DFT results

formula  space group  system  measured  functional  remark  result
Ga2PAs  Cm  -0.8% uniaxial strain along [001]  unstrained Ga2PAs (alloy, F-43m): band gap 2.0 eV (300 K)  HSE06@PBE  -  theoretical VBM–CBM gap 1.68 eV
YSc2N3  P-3m1  -  -  PBEsol  without LO-TO splitting  ω_max(Γ) 613 1/cm
TiNbSiGe  Pmm2, orthorhombic  biaxially strained by -2% in the (001) plane  -  r2SCAN  -  longest Nb bond length in the first coordination shell 3.165 Å; lattice strain perpendicular to the (001) planes 1.643 %
Rb₂TaNbO₆  Pmm2, orthorhombic  -  -  r2SCAN  -  electron effective mass m* 0.57 m₀
Ga₃PO₇  R3m, rhombohedral  biaxially strained by +2% in the (0001) plane  unstrained Ga3PO7 (R3m): volume 10.98 Å³/atom (293 K, diffraction)  PBE  -  atomic volume 11.8 Å³ per atom
Al₆P₅As  R3, rhombohedral  -  -  SevenNet-0 (machine-learned potential)  -  atomic volume 21.3 Å³ per atom
LaRu2FeO6  R3  -  -  r2SCAN  -  net magnetic moment μ 0.49 Bohr magnetons per atom
CdHgSe₂  P4̄m2, tetragonal  biaxially strained by +0.5% in the (001) plane  -  PET-OMAD-S (machine-learned potential)  -  energy relative to the unstrained structure 0.172 meV per atom; mean in-plane stress (negative in compression) 0.193 GPa